Hf1 O4 Si1 in F4̄3m; PBE; lowest optical phonon at the zone centre (negative if imaginary): 44.74 cm⁻¹
Ti1 W1 in Cmmm; EAM (force field); lowest optical phonon at the zone centre (negative if imaginary): 99.43 cm⁻¹
In1 N2 Zr2 in I4/mmm, at a pressure of 2 GPa; r²SCAN; lowest optical phonon at the zone centre (negative if imaginary): 98.93 cm⁻¹
Cd3Mg3SSe5 in P3m1; PBE; lowest optical phonon at the zone centre (negative if imaginary): 25.00 cm⁻¹
I4 Pd1 Pt1 in Pc; MACE-MPA-0 (machine-learned potential); lowest optical phonon at the zone centre (negative if imaginary): 27.89 cm⁻¹
Pt7 Si4 in Imm2; PET-OMat-S (machine-learned potential); lowest optical phonon at the zone centre (negative if imaginary): 32.47 cm⁻¹
Cd2SSe in P3m1; PBE; lowest optical phonon at the zone centre (negative if imaginary): 38.31 cm⁻¹
Bi1 Na1 O6 Ti2 in P4mm; PBE; lowest optical phonon at the zone centre (negative if imaginary): 82.19 cm⁻¹; mean electronic relative permittivity: 5.196; long-wavelength refractive index (mean over directions): 2.280; birefringence (extraordinary less ordinary index): -0.091; vs experiment: Na0.5Bi0.5TiO3 (alloy, R3c): refractive index = 2.346 (film, at 2066 nm, ellipsometry)
Co2Ni2GeSi3 in Pm; SevenNet-l3i5 (machine-learned potential) (remark: doubtful: it relaxed to a cell whose proportions differ from the given one's by over 8%); lowest optical phonon at the zone centre (negative if imaginary): 135.0 cm⁻¹
B1 Ga1 P2 in R3m; PBEsol; lowest optical phonon at the zone centre (negative if imaginary): 122.8 cm⁻¹
Hf1 Si6 W2 in C222; PET-OMAD-S (machine-learned potential); lowest optical phonon at the zone centre (negative if imaginary): 122.5 cm⁻¹
Mo3 S4 Se2, 2D slab, +1% in-plane biaxial strain; SevenNet-0 (machine-learned potential); lowest optical phonon at the zone centre (negative if imaginary): 72.82 cm⁻¹
In3 N4 Sc1 in Pm3̄m, ε = +2.4% along [111], all other strain components zero; PBE; lowest optical phonon at the zone centre (negative if imaginary): 107.6 cm⁻¹
rhombohedral KAsF6 in R-3, +1.5% uniaxial strain along [11-20]; PBE; lowest optical phonon at the zone centre (negative if imaginary): 28.65 cm⁻¹; mean electronic relative permittivity: 1.944; long-wavelength refractive index (mean over directions): 1.394
Ga1 N1; PET-OMAD-S+D3(BJ) (machine-learned potential); lowest optical phonon at the zone centre (negative if imaginary): 131.4 cm⁻¹
Co2 H2 Th1 in P6/mmm; PBEsol; lowest optical phonon at the zone centre (negative if imaginary): 130.3 cm⁻¹
Hf1 S4 Ti1 in P3̄m1; r2SCAN+rVV10; lowest optical phonon at the zone centre (negative if imaginary): 31.55 cm⁻¹
TlSbS2 in R-3m; r²SCAN; lowest optical phonon at the zone centre (negative if imaginary): -29.18 cm⁻¹
Al2 Ta1 Ti1 in P2/m; EAM (force field); lowest optical phonon at the zone centre (negative if imaginary): -63.48 cm⁻¹
C1 Ge1 Pb2 in P4̄m2; optB88-vdW; lowest optical phonon at the zone centre (negative if imaginary): 20.11 cm⁻¹
CuAu-ordered Ga₂SbAs in P4̄m2; AM05; lowest optical phonon at the zone centre (negative if imaginary): 60.58 cm⁻¹
Ni1 O6 Ta2 in P1̄; PET-OMat-S (machine-learned potential); lowest optical phonon at the zone centre (negative if imaginary): 74.21 cm⁻¹
In1 P1, uniaxial [111] strain of -2%; PBEsol; lowest optical phonon at the zone centre (negative if imaginary): 297.9 cm⁻¹
trigonal Se in P3221, -2.25% uniaxial strain along [11-20], other dimensions held; r2SCAN+rVV10; lowest optical phonon at the zone centre (negative if imaginary): 113.5 cm⁻¹
ScInN2 in R-3m, at 2 GPa; PBE; lowest optical phonon at the zone centre (negative if imaginary): 128.1 cm⁻¹
tetragonal rutile SnO₂; PBE; lowest optical phonon at the zone centre (negative if imaginary): 109.9 cm⁻¹
TaGe2 in I4/mmm, +2% uniaxial strain along [100]; PBEsol; lowest optical phonon at the zone centre (negative if imaginary): 164.6 cm⁻¹
GeS in R3m; r²SCAN (remark: doubtful: it relaxed to a cell whose proportions differ from the given one's by over 8%); lowest optical phonon at the zone centre (negative if imaginary): 170.5 cm⁻¹
La1 Na1 O6 Ti2 in I4̄2m; MACE-MPA-0 (machine-learned potential); lowest optical phonon at the zone centre (negative if imaginary): -95.23 cm⁻¹
PtS in P42/mmc, +1% biaxial strain in the (001) plane; optB88-vdW; lowest optical phonon at the zone centre (negative if imaginary): 99.75 cm⁻¹
Bi3 Sb1 in Pm; PET-OMat-S (machine-learned potential); lowest optical phonon at the zone centre (negative if imaginary): 31.17 cm⁻¹
Mo1 Pd1 Si2 in P2₁; PET-OMat-S (machine-learned potential); lowest optical phonon at the zone centre (negative if imaginary): 106.4 cm⁻¹